formula, space group, case, functional, remark, result, lab value
La6Ac2O10NF, P2/m, -, HSE06 hybrid DFT, -, calculated minimum direct band gap 3.67 eV; calculated SOC-corrected band gap 3.55 eV, -
YAl7Cr8Sb8O48, "Cmm2, No. 35", -, r2SCAN+U, the magnetic order is undecided, largest atomic magnetic moment 1.80 Bohr magnetons; J_s 0.25 T; energy of the lowest non-ferromagnetic order relative to the ferromagnetic state -1 meV per magnetic atom, -
Cu2GaAlTe4, I-4, -, HSEsol, -, calculated minimum direct band gap 1.72 eV; density 5.70 g cm⁻³; decomposition energy (negative if stable) 0 meV per atom, "Cu2GaAlTe4 (alloy, I-42d): band gap 1.42 eV (nanostructure)"
Sr3MnFeO6, "Cmcm, No. 63", -, r2SCAN+U, -, volume per atom 13.7 Å³ per atom, -
CuZn2ScO4, "P-3m1, No. 164", -, r2SCAN+rVV10, -, density 5.18 g cm⁻³; decomposition energy (negative if stable) 16 meV per atom; atomization energy per atom 5.03 eV per atom, -
CdZnSn2O6, "P-1, No. 2", -, r2SCAN meta-GGA, -, net spin moment 0.00 Bohr magnetons per atom, -
La32RuBi15Sb16, "Pm-3m, No. 221", -, r2SCAN+rVV10, -, net spin moment 0.00 Bohr magnetons per atom, -
cubic MoF6, "Im-3m, No. 229", -, optB86b-vdW, -, ΔH_f -2.57 eV per atom, -
Mg3ZnTe4, P-43m, interstitial H, "r2SCAN, against HSE06's band edges", -, "donor transition level below the conduction band minimum 1.39 eV; acceptor ionisation energy (E_A − E_V) 1.38 eV; deepest defect energy level (above the VBM or below the CBM, whichever is closer) 1.38 eV; E_f(H_i⁺, E_F = E_VBM) 0.63 eV", -
Ba2Ge3Si, Pnma, -, r2SCAN+rVV10, -, decomposition energy (negative if stable) 11 meV per atom; atomization energy per atom 4.16 eV per atom, -
Pa3P4(310) surface, "I-43d, No. 220", -, r2SCAN meta-GGA, -, surface energy per unit area 1.48 J m-2, -
Cs3KSn4P4, "P63mc, No. 186", -, r2SCAN meta-GGA, -, bulk modulus B 29 GPa, -
Zn2BeS3, "Cmc21, No. 36", P_S, "the study of a defect (r2SCAN+rVV10, along one configuration coordinate)", -, width of the acceptor-related luminescence band at room temperature 0.38 eV; defect Huang-Rhys factor S 9.7, -
Ca5V3O13, P63/m, -, r2SCANh, -, calculated E_g 3.13 eV, -
Ca16Hf15TeO48, "P1, No. 1", -, r2SCAN meta-GGA, -, ΔH_f -3.53 eV per atom, -
BaSc4Ru2Sb, "Cmcm, No. 63", spin-restricted, r2SCAN+rVV10, -, calculated E_g 0.00 eV, -
Ca2Ag17, R-3m, (10-11) surface, RPBE, "on (10−11), C next to Ag, O to Ag and Ca", dissociative chemisorption energy of CO2 with fragments on neighbouring sites at the RPBE level 1.11 eV, -
BaPbSe2, "C2/c, No. 15", -, HSEsol, -, volume per atom 32.7 Å³ per atom, -
K2CdGeO4, I-42m, -, r2SCAN meta-GGA, -, volume per atom 17.1 Å³ per atom, -
Pt2Ge, I4/mmm, -, RPBE, -, energy of hydrogen adsorption with the revised Perdew–Burke–Ernzerhof (RPBE) functional -0.32 eV, -
Mg2BeAsBr3, P-3m1, interstitial H, "the study of a defect (r2SCAN+rVV10, against HSE06's band edges)", -, "defect formation energy for a midgap Fermi level, minimized over the allowed atomic chemical potentials 1.72 eV", -
Ca2WTeO8, "P2/c, No. 13", -, r2SCAN meta-GGA, -, volume per atom 13.1 Å³ per atom, -
CeN, Fm-3m, -, r2SCAN meta-GGA, -, shear elastic modulus 80 GPa; E-modulus 196 GPa, -
Na2Zr7N10, "C2/m, No. 12", temperature: 1600, "PET-MAD, by classical dynamics", -, mean linear thermal expansion coefficient from 300 to 1600 K by molecular dynamics with a universal interatomic potential 9.8 ppm/K, -
RaGa4O7, "P63/m, No. 176", -, r2SCAN meta-GGA, -, volume per atom 13.0 Å³ per atom, -
Nb11VB23H, "P1, No. 1", -, the RPA on the rivals' mixture (on r2SCAN's orbitals), -, energy above the mixture of competing phases (RPA) 22 meV per atom, -
Co3Pt4, "R-3m, No. 166", -, r2SCAN meta-GGA, -, ΔH_f -0.08 eV per atom, -
ScCoC(101) surface, "P42/mmc, No. 131", slab: large, r2SCAN meta-GGA, -, ΔE_H* (r2SCAN) -0.83 eV, -
GeSe2(001) surface, "Fdd2, No. 43", -, r2SCAN+rVV10, -, surface energy per unit area 0.31 J m-2, -
Hf2HgSnB3, "P-3m1, No. 164", -, r2SCAN meta-GGA, -, density 11.45 g cm⁻³; decomposition energy (negative if stable) 44 meV per atom; atomization energy per atom 5.71 eV per atom; total density of states (TDOS) at E_F 0.13 per eV per atom, -
Rb15Ag8Tb8CuCl48, "R3m, No. 160", -, r2SCAN meta-GGA, -, density 3.55 g cm⁻³; decomposition energy (negative if stable) 33 meV per atom, -
CeYSb2, "R-3m, No. 166", -, r2SCAN meta-GGA, the magnetic order is undecided, largest atomic magnetic moment 1.02 Bohr magnetons; J_s 0.00 T; abs(P(E_F)) 0.00 %, -